Calculated properties

CoFe (space group No. 65) by MACE-MPA-0 (machine-learned potential) -> volume 11.6 Å³/atom [experimental value: CoFe (Pm-3m): volume = 11.66 Å³/atom (diffraction)]
lutetium tantalate (space group No. 31) by r2SCAN -> volume 21.1 Å³/atom [experimental value: LuTaO4 (P2/c): volume = 11.92 Å³/atom (diffraction)]
IrNi₇Si₈ (space group No. 8), +3% isotropic strain within the (001) plane by PET-OMat-S (machine-learned potential) -> volume 12.8 Å³/atom
In4N3Sb (space group P3m1), at 2 GPa by SevenNet-0 (machine-learned potential) -> volume 19.1 Å³/atom
MoWO₅ (space group No. 107), 9 GPa by PBE -> volume 16.7 Å³/atom
sodium hydrogen sulfide (space group No. 160) by PET-OMAD-S+D3(BJ) (machine-learned potential) -> volume 15.5 Å³/atom
GaScN₂ (space group No. 166) by PBEsol -> volume 10.3 Å³/atom
Li₂Co₃B (space group No. 212) by PBE -> volume 10.4 Å³/atom
GeSi₂O₆ (space group No. 21), -1.5% isotropic strain within the (001) plane by SevenNet-0 (machine-learned potential) -> volume 14.7 Å³/atom
ReO3-type tungsten(VI) oxide, -1.5% [001] uniaxial strain by PBEsol -> volume 13.6 Å³/atom [experimental value: unstrained WO3 (P21/c): volume = 13.24 Å³/atom (diffraction)]
Zn5Sn (space group R32) by PBE -> volume 18.7 Å³/atom
CoNiSn₂ (space group No. 123) by LDA -> volume 14.8 Å³/atom
Pd₈In₂Se (space group No. 123) by SevenNet-l3i5 (machine-learned potential) -> volume 16.8 Å³/atom
ScZn₂Ge₂ (space group No. 139) by r2SCAN -> volume 17.5 Å³/atom
Ge₂BiAsTe₅ (space group No. 156), ordered, space group P3m1, 30% unlike pairs by rev-vdW-DF2 -> volume 29.4 Å³/atom
RuCoSi4 (space group P4/mmm), at 12 GPa by PBE -> volume 13.1 Å³/atom
PbSi₂ (space group No. 8) by PET-OMat-S (machine-learned potential) -> volume 26.3 Å³/atom
B2 ErZn (space group Pm-3m) by PBEsol (remark: not the ground state) -> volume 21.6 Å³/atom
KAuS5 (space group Ibam) by LDA (remark: doubtful: it relaxed to a cell whose proportions differ from the given one's by over 8%) -> volume 22.3 Å³/atom [experimental value: volume = 24.59 Å³/atom (diffraction)]
rock-salt indium(III) arsenide (space group No. 225) by GFN1-xTB (tight binding) -> volume 19.5 Å³/atom [experimental value: InAs (F-43m): volume = 27.79 Å³/atom (diffraction)]
orthorhombic PtSi (space group Pnma), -1.6% uniaxial strain along [001] by PET-OMAD-S (machine-learned potential) -> volume 14.8 Å³/atom [experimental value: unstrained PtSi (Pnma): volume = 14.95 Å³/atom (diffraction)]
AlBN₂ (space group No. 156) by SevenNet-l3i5 (machine-learned potential) -> volume 8.3 Å³/atom
NbMoS₂Se₂ (space group No. 156) by GFN1-xTB (tight binding) -> volume 17.9 Å³/atom
niobium(V) oxide (space group No. 139) by PBE -> volume 19.2 Å³/atom [experimental value: Nb2O5 (C2/c): volume = 11.91 Å³/atom (diffraction)]
Al₂PAs (space group No. 160) by GFN1-xTB (tight binding) -> volume 21.4 Å³/atom
RuCrCN (space group No. 186), 2.5 GPa by PBEsol -> volume 8.9 Å³/atom
Al₃As₂Sb (space group No. 156) by PET-OMat-S (machine-learned potential) -> volume 25.7 Å³/atom
MoReS₃Se (space group No. 156), +1.5% isotropic strain within the (0001) plane by PBE+D3(BJ) -> volume 17.8 Å³/atom
Zr₄Hf₃N₇ (space group No. 12), +3% isotropic strain within the (001) plane by MACE-MPA-0 (machine-learned potential) -> volume 12.4 Å³/atom
Cd2SeTe (space group Pmc21) by MACE-MPA-0+D3(BJ) (machine-learned potential) -> volume 31.8 Å³/atom
CuAu-I AlGaAs₂ by PBEsol -> volume 22.8 Å³/atom
NaBiS2 (space group P4/mmm) by r2SCAN -> volume 22.8 Å³/atom